Formula & Space group & System & Functional & Remark & Calculated VBM–CBM gap [eV] & measured \\
\hline
thallium cobalt trichloride(10-10) slab & P63/mmc, No. 194 & d_slab = 17.6 Å & DFT-HSE06 & doubtful: the cells may be in different spin or electronic states, so their differences needn't come from the stated change & 3.9 & - \\
YPdBC & - & (100)-oriented film, ca. 9 Å thick, in the ordered crystal's own setting, outermost Pd sites occupied by Rh & DFT-r2SCAN & - & 0.0 & - \\
CeO2 & - & (111) film, about 9 Å thick, with S for the outermost O & DFT-HSE06 & - & 2.2 & - \\
LaSc2Al2(100) slab & P4/mbm, No. 127 & d_slab = 8.5 Å & HISS+SOC & - & 0.0 & - \\
L21 Rh2CuSn & - & - & DFT-PBEsol & - & 0.0 & - \\
HfNiGe2 & P21/m & - & DFT-PBEsol & - & 0.0 & - \\
Sn2AsTe & R3m, No. 160 & - & DFT-PBEsol & - & 0.0 & - \\
La2Ir(10-10) slab & P-3m1, No. 164 & d_slab = 3.6 Å & DFT-HSE06 & - & 0.0 & - \\
SrAgAuSnSe4 & C2, No. 5 & - & mBJ & - & 1.0 & - \\
vanadium(001) slab & Pm-3n, No. 223 & d_slab = 4.1 Å & DFT-HSE06 & - & 0.0 & bulk V (Im-3m): band gap 0 eV (a metal, no gap) \\
BaGeP2 & I-42d & (110) surface, 15.2 Å film & DFT-HSE06 & - & 1.5 & - \\
NaAsS2 & C2/c & - & TASK & - & 2.2 & NaAsS2 (P21/c): band gap 2.23 eV \\
CsLaTe2 & C2/m & - & DFT-PBEsol & - & 1.5 & - \\
Ba3Sr & Cmcm & (001) surface, 13.7 Å film & DFT-HSE06 & - & 0.0 & - \\
ScTe3 & Cmcm, No. 63 & 2D form, 1 layer thick & N12-SX & - & 0.0 & - \\
Ag2Cu3(100) slab & P4/mmm, No. 123 & d_slab = 6.9 Å & HISS & - & 0.0 & - \\
LaAu2GaSn & P4/nmm & (100) surface, 6.8 Å film & DFT-HSE06 & - & 0.0 & - \\
HgSbTeI(010) slab & Cm, No. 8 & d_slab = 8.5 Å & DFT-HSE06 & - & 1.6 & - \\
Sc8As2Se5S & Immm, No. 71 & - & DFT-r2SCAN & - & 0.0 & - \\
PdAuCuSn4 & P2/m, No. 10 & - & HSE12s & - & 0.0 & - \\
BiSb3S3Te3 & Pm, No. 6 & - & HISS+SOC & - & 0.3 & - \\
BaAg4Sb2 & P42/mnm, No. 136 & - & HSEsol & - & 0.0 & - \\
Ti2NbRu3 & - & (110)-oriented film, parent-cubic {110} orientation, thickness of about 9 Å, with replacement of the outermost ruthenium by iridium & DFT-HSE06 & - & 0.0 & - \\
TaRuAu & I4mm, No. 107 & - & DFT-HSE06 & - & 0.3 & - \\